First-principles data

DFT (PBEsol) predicts that an Al$_4$PAs$_3$(010) slab (No. 8) (7.9 Å slab) has a conduction band minimum below the vacuum level of 3.97 eV.
rVV10 gives a sheet of Sn2PtS3Se3 (Cm) (1 layer) a formation energy from the elements of -0.30 eV per atom.
DFT (LDA) gives a silver bifluoride(10-10) slab (No. 166) (8.9 Å slab) a conduction band minimum below the vacuum level of 5.97 eV.
DFT (PBEsol) gives magnesium germanium nitride (No. 160) a volume per atom of 12.0 Å^3/atom.
MACE-MPA-0 (machine-learned potential) predicts that CoNiSi$_2$ (No. 31) has a formation energy from the elements of -0.54 eV per atom.
PBE+D3(BJ) predicts that a sheet of SiSSe (P3m1) (5 layers) (remark: doubtful) has an E$_{vac}$ − E$_F$ of 5.91 eV.
DFT (PBEsol) gives the (001) surface of Cu (Fm-3m) (7.1 Å film) a mean distance to the closest neighbouring atom of 2.501 angstrom, a distance between the top and bottom atomic planes of the slab of 5.303 angstrom and a separation of the closest pair of atoms of 2.501 angstrom.
PBE+D3(BJ) predicts that a sheet of CdSbSe3 (C2/m) (2 layers) (remark: doubtful: the cells may differ in a second way, such as a distortion that only some of them made, so their differences needn't come from the stated change) has a conduction band minimum below the vacuum level of 5.53 eV.
DFT (r2SCAN) gives a Ru$_2$PtNi(110) slab (No. 47) (8.7 Å slab) an E$_{vac}$ − E$_F$ of 5.29 eV.
WC predicts that a V$_3$GeN(110) slab (No. 63) (11.5 Å slab) has an E$_{vac}$ − E$_F$ of 3.42 eV.
DFT (r2SCAN) gives an Al$_\text{i}^{0}$ center in S-phase MgCuAl$_2$ (32 atoms per supercell) a max. displacement of host atoms of 2.635 angstrom.
vdW-DF-cx predicts that hafnium silicate (No. 51) has a volume per atom of 23.1 Å^3/atom. Experiment gives HfSiO4 (I41/amd) a volume of 10.73 Å³/atom (diffraction).
r2SCAN+rVV10 gives a Sb$_\text{i}^{0}$ center in Sb$_4$SeTe$_5$ (No. 2) (supercell size: 30 atoms, reference: pure elements) (remark: doubtful: it includes the strain energy of another functional's geometry) a defect formation energy of 2.30 eV.
DFT (PBE) predicts that the (10-10) surface of hexagonal FeGe (P6/mmm) (7.2 Å film) has a theoretical bandgap energy of 0.00 eV. Experimentally, bulk FeGe (hexagonal kagome (CoSn type), P6/mmm) has a band gap of 0 eV (metallic, no gap).
PET-OMat-S (machine-learned potential) predicts that a CoNiB(010) slab (No. 46) (9.9 Å slab) has a surface formation energy of 2.88 J/m^2.
SCAN gives chromium(III) fluoride (No. 167) a largest local magnetic moment (spin contribution) of 2.838 Bohr magnetons. Experiment gives it an ordered moment of 3 μB (for Cr, 4.2 K).
DFT (LDA) gives Sb substituting for Ge in GeCS4 (I-4) (1 in 5) a substitutional energy of 1.72 eV.
PBE+D3(BJ) predicts that VSn$_2$S$_6$ (No. 12) has a magnetic moment of 0.12 μB/atom.
DFT (r2SCAN) gives a MnFe$_2$Co(110) slab (No. 99) (8.0 Å slab) a magnetic moment of 2.69 μB/atom.
WC gives a NbMo$_2$(10-10) slab (No. 164) (7.7 Å slab) an E$_{vac}$ − E$_F$ of 4.13 eV.
DFT (PBEsol) gives a ZrTi$_2$N$_3$(010) slab (No. 71) (6.5 Å slab) a surface formation energy of 1.47 J/m^2.
HSE06@PBE predicts that InGa7Se7S (P3m1) has a theoretical widest band gap in the vicinity of the Fermi level of 1.479 eV and a theoretical energy separation between the highest filled and lowest empty states of 1.479 eV.
hybrid DFT (HSE06) gives antiperovskite lithium oxychloride a theoretical widest band gap in the vicinity of the Fermi level of 6.461 eV and a theoretical energy separation between the highest filled and lowest empty states of 6.461 eV.
HSE06@PBE predicts that HZO (No. 11) has a theoretical E$_g$^dir of 6.327 eV.
DFT (r2SCAN) gives a V$_\text{Al}^{0}$ center in a sheet of magnesium alanate (44 atoms per supercell) (remark: doubtful) a conduction band minimum below the vacuum level of 4.08 eV.
DFT (LDA) predicts that a Zr$_\text{Sc}$ center in ScCuSTe (No. 25) (1 in every 8 substituted) (remark: doubtful) has a total magnetization of the cell of 0.000 Bohr magnetons and a largest local magnetic moment (spin contribution) of 0.000 Bohr magnetons.
DFT (PBEsol) gives an Al$_\text{Ga}^{0}$ center (site 3 of 5) in Ga$_5$AlAs$_6$ (No. 156) (36 atoms per supercell) a mean outward relaxation of the nearest neighbours around the defect of -0.004 angstrom and a max. displacement of host atoms of 0.008 angstrom.
MACE-MPA-0 (machine-learned potential) predicts that a La$_\text{Ba}$ center in double perovskite Ba$_2$ScNbO$_6$ (No. 225) (1 in every 6 substituted) has a substitutional energy of -1.10 eV.
PET-OMat-S (machine-learned potential) gives InGa$_3$Sb$_4$ (No. 215) a volume per atom of 31.6 Å^3/atom.
PET-MAD-S 1.6 (machine-learned potential) predicts that Nb$_2$WRuN$_3$ (No. 44) (remark: without LO-TO splitting) has a maximum zone-center phonon frequency (no LO-TO splitting) of 595 cm⁻¹.
DFT (PBE) predicts that a FeB-type hafnium monosilicide(100) slab (6.9 Å slab) has an electronic density of states near the Fermi level (within about 0.2 eV) of 0.500 states/eV per atom.
DFT (LDA) gives a HfVSi(100) slab (No. 129) (9.1 Å slab) an E$_{vac}$ − E$_F$ of 4.33 eV.